First-principles data

With PBE+D3(BJ), we obtain for tetragonal Cu2WS4 [P-42m] (-3% biaxial strain in the (001) plane) a volume per atom of 20.1 A^3/atom.
With rev-vdW-DF2, we obtain for ST12 Ge a volume per atom of 21.4 A^3/atom. In the lab, it shows a volume of 20.45 Å³/atom (diffraction).
With GFN1-xTB (tight binding), we obtain for orthorhombic SnGe [Imm2] (+2.4% biaxial strain in the (100) plane) a volume per atom of 28.9 A^3/atom.
Calculations on tetragonal ZnGeTe2 [P4/mmm] with PET-OMat-S (machine-learned potential) yield a volume per atom of 25.5 A^3/atom.